First-principles data

Formula, Symmetry, Case, Theory, Calculated smallest direct gap [eV], observed
Sb2SeTe2, -, "sheet, +1.2% biaxial strain in its plane", HSE06@PBE, 1.167, -
trigonal LaSbIn2O6, "P-3m1, no. 164", under an applied pressure of 6 GPa, DFT-PBEsol, 2.299, -
Sc2O2Se, I4/mmm, -, HSEsol, 3.113, -
cubic CdHF, "F-43m, no. 216", -, GW (G0W0 from PBE), 3.418, -
monoclinic In2GaYN4, "Pm, no. 6", -, DFT (LDA), 0.729, -
tetragonal GeSi5N8, "I-4, no. 82", [110] axis strained uniaxially by +1.5%, HSE06@PBE, 5.386, -
orthorhombic MgZn2O3, "Imm2, no. 44", under an applied pressure of 10 GPa, mBJ, 3.369, "MgZn2O3 (alloy, P63mc): band gap 3.99 eV (film, optical transmission)"
hexagonal diamond silicon, -, -, GW (G0W0 from PBE), 1.650, "Si (diamond, Fd-3m): smallest direct gap 3.35 eV (0 K, at zone centre)"